{"formula": "ordered In0.5Al0.5Se", "sg": "Cm, no. 8", "xc": "DFT-PBEsol", "mean atomic volume [Å^3/atom]": 25.8}
{"formula": "copper(II) molybdate", "sg": "Cmcm, no. 63", "case": "+2.4% uniaxial deformation along [100]", "xc": "DFT-HSE06", "mean atomic volume [Å^3/atom]": 13.2, "experiment": "unstrained CuMoO4 (P-1): volume 11.13 Å³/atom (diffraction)"}
{"formula": "NiVO4", "sg": "C2/m, no. 12", "case": "+1.5% uniaxial deformation along [010]", "xc": "DFT-PBEsol", "remark": "doubtful", "mean atomic volume [Å^3/atom]": 10.7}
{"formula": "C6H4ClNO2", "sg": "P1", "case": "at 2 GPa", "xc": "PET-OMat-S+D3(BJ) (machine-learned potential)", "mean atomic volume [Å^3/atom]": 9.8, "experiment": "C6H4ClNO2 (P1) at ambient pressure: volume 11.08 Å³/atom (90 K, diffraction)"}
{"formula": "Mg4WTe3O16", "sg": "C2, no. 5", "xc": "DFT-r2SCAN", "mean atomic volume [Å^3/atom]": 10.9}
{"formula": "CdZn5S5Se", "sg": "P3m1, no. 156", "xc": "DFT-PBEsol", "mean atomic volume [Å^3/atom]": 20.6}
{"formula": "ordered In0.5GaAl0.5PN", "sg": "P2, no. 3", "case": "-2% uniaxial deformation along [010]", "xc": "DFT-r2SCAN", "mean atomic volume [Å^3/atom]": 16.3}
{"formula": "YCuSi", "sg": "P6_3/mmc, no. 194", "xc": "OFR2", "mean atomic volume [Å^3/atom]": 18.3, "experiment": "volume 18.49 Å³/atom (diffraction)"}
{"formula": "Zr2NiGa", "sg": "P4/mmm, no. 123", "xc": "DFT-PBEsol", "mean atomic volume [Å^3/atom]": 16.9}
{"formula": "platinum monosulfide", "sg": "P4_2/m, no. 84", "case": "+1% biaxial strain parallel to (100)", "xc": "DFT-PBEsol", "mean atomic volume [Å^3/atom]": 16.9, "experiment": "unstrained PtS (P42/mmc): volume 18.36 Å³/atom (diffraction)"}
{"formula": "CuPTe3", "sg": "P42/mnm", "xc": "MACE-MPA-0 (machine-learned potential)", "mean atomic volume [Å^3/atom]": 29.6}
{"formula": "Ta3Mo2CN4", "sg": "P3m1, no. 156", "xc": "r2SCAN+SOC", "mean atomic volume [Å^3/atom]": 10.6}
{"formula": "Ti6RhPd", "sg": "Pm-3, no. 200", "xc": "MS-PBEl", "mean atomic volume [Å^3/atom]": 15.9}
{"formula": "LiGa3", "sg": "Pm-3m", "xc": "DFT-PBEsol", "mean atomic volume [Å^3/atom]": 15.9}
{"formula": "AuCu3", "sg": "I4/mmm, no. 139", "case": "+3% uniaxial deformation along [001]", "xc": "EAM (force field)", "mean atomic volume [Å^3/atom]": 13.1, "experiment": "unstrained AuCu3 (Pm-3m): volume 13.08 Å³/atom (diffraction)"}
{"formula": "MgCd6Te7", "sg": "R3m, no. 160", "xc": "PET-MAD-S 1.6+D3(BJ) (machine-learned potential)", "mean atomic volume [Å^3/atom]": 34.3}
{"formula": "ScMo2AlIn3", "sg": "Cmmm, no. 65", "case": "Cmmm atomic arrangement with 25% mixed pairs", "xc": "DFT-PBEsol", "mean atomic volume [Å^3/atom]": 18.7}
{"formula": "Au2CuGe4", "sg": "R-3m", "xc": "DFT-r2SCAN", "mean atomic volume [Å^3/atom]": 18.7}
{"formula": "VMo2TaS8", "sg": "P3m1", "xc": "rev-vdW-DF2", "mean atomic volume [Å^3/atom]": 18.1}
{"formula": "fluorine", "sg": "R-3m, no. 166", "xc": "r2SCAN+D3(BJ)", "remark": "doubtful: two programs disagree under rVV10", "mean atomic volume [Å^3/atom]": 14.4}
{"formula": "Nb3WS6", "sg": "R3, no. 146", "xc": "DFT-r2SCAN", "mean atomic volume [Å^3/atom]": 17.8}
{"formula": "ordered Hf0.5Ti0.5As0.5Sb0.5", "sg": "P3m1, no. 156", "case": "P3m1 atomic arrangement with 38% mixed pairs", "xc": "DFT-PBEsol", "mean atomic volume [Å^3/atom]": 20.0}
{"formula": "BeHgGe2P4", "sg": "I-4", "xc": "DFT-PBEsol", "mean atomic volume [Å^3/atom]": 19.7}
{"formula": "P2Ir2O7", "sg": "Fd-3m, no. 227", "xc": "DFT-PBEsol", "mean atomic volume [Å^3/atom]": 10.4}